Within r2SCAN+rVV10, monoclinic CrRuTe3 (space group C2/m) (remark: the magnetic order is undecided) is found to have a largest atomic moment of 3.21 μB, a magnetisation of 0.32 T, a size of the spin polarisation at Fermi level of 72 % and a lead of parallel spins over the best other order of 2 meV per magnetic atom.

Within r2SCAN+rVV10, MgMnTa2Se6 (space group P3) (remark: the magnetic order is undecided) is found to have a largest atomic moment of 4.39 μB, a magnetisation of 0.13 T, a size of the spin polarisation at Fermi level of 22 % and a lead of parallel spins over the best other order of -2 meV per magnetic atom.

Within r2SCAN, rhombohedral Zr8CoPd8Pb7Bi (space group R3m) (remark: the magnetic order is undecided) is found to have a largest atomic moment of 1.83 μB, a magnetisation of 0.04 T, a size of the spin polarisation at Fermi level of 7 % and a lead of parallel spins over the best other order of -1 meV per magnetic atom.

Within HSE06, cubic MnF2 (manganese difluoride) (space group Fd-3m) is found to have a largest atomic moment of 4.09 μB, a magnetisation of 0.00 T and a lead of parallel spins over the best other order of -34.7 meV per magnetic atom. Experiment gives MnF2 (rutile, P42/mnm) an ordered moment of 5 μB (for Mn).

tetragonal Li3Co5Pt8 (space group P4/mmm) was studied in r2SCAN, where its largest atomic moment equals 2.30 μB, its magnetisation equals 0.71 T, its size of the spin polarisation at Fermi level equals 53 % and its lead of parallel spins over the best other order equals 29 meV per magnetic atom.

Within r2SCAN+rVV10, monoclinic AlCrGeSe5 (space group Cm) is found to have a largest atomic moment of 2.91 μB, a magnetisation of 0.00 T and a lead of parallel spins over the best other order of -3 meV per magnetic atom.

tetragonal Cr5Ge (space group P4/nmm) was studied in r2SCAN, where its largest atomic moment equals 2.75 μB, its magnetisation equals 0.30 T and its size of the spin polarisation at Fermi level equals 99 %.

monoclinic Sc2NbO5 (space group C2/m) was studied in r2SCAN, where its largest atomic moment equals 0.43 μB and its magnetisation equals 0.11 T.

Within r2SCAN, monoclinic Sr2Co2ScN3 (space group P2/m) is found to have a largest atomic moment of 1.32 μB and a lead of parallel spins over the best other order of -294 meV per magnetic atom.

Within r2SCAN+U, tetragonal CuZnMnGaO4 (space group I-4) (remark: the magnetic order is undecided) is found to have a largest atomic moment of 4.07 μB and a lead of parallel spins over the best other order of 0.0 meV per magnetic atom.

cubic MnO (manganese monoxide) (space group Pa-3) was studied in r2SCAN+U, where its largest atomic moment equals 3.95 μB, its magnetisation equals 0.00 T and its lead of parallel spins over the best other order equals -199 meV per magnetic atom. When MnO (rhombohedrally distorted rocksalt, antiferromagnetic, Fm-3m) is measured, the ordered moment is 4.55 μB (for Mn, 7.7 K, neutron powder diffraction).

Within r2SCAN+rVV10, monoclinic Co2FeRuS5 (space group C2/m) is found to have a largest atomic moment of 3.31 μB, a magnetisation of 0.00 T and a lead of parallel spins over the best other order of -74 meV per magnetic atom.